Crystal	Space group	Method	E$_{f}$ [eV/atom]	experiment
Ga$_{3}$Ge$_{2}$Nd$_{3}$O$_{10}$S$_{3}$	P$\bar{6}$2c	PBE+D3	-2.2	-
magnetite (Fe$_{3}$O$_{4}$)	Fd$\bar{3}$m	HSEsol	-1.8	formation enthalpy -1120.5 kJ/mol (cubic, 298 K)
Au$_{3}$Y	Pmmn	revPBE+D3	-0.7	-
Ga$_{3}$Nb$_{5}$	I4/mcm	DFT-PBEsol	-0.4	formation enthalpy -212 kJ/mol, or -0.275 eV per atom (give or take 0.018, by direct synthesis calorimetry)
Cl$_{4}$Ta	C2/m	optB88-vdW	-1.6	formation enthalpy -705 kJ/mol (monoclinic, 298 K)
paraelectric ISSb	-	vdW-DF-cx	-0.4	ISSb (phase not stated): formation enthalpy -25.4 kcal/mol (vapour pressure measurement)
colquiriite-type AlF$_{6}$LiSr	-	LAK	-3.9	-
β-CdTeO3	Pnma	B3LYP	-1.1	CdTeO3 (amorphous): formation enthalpy -618 kJ/mol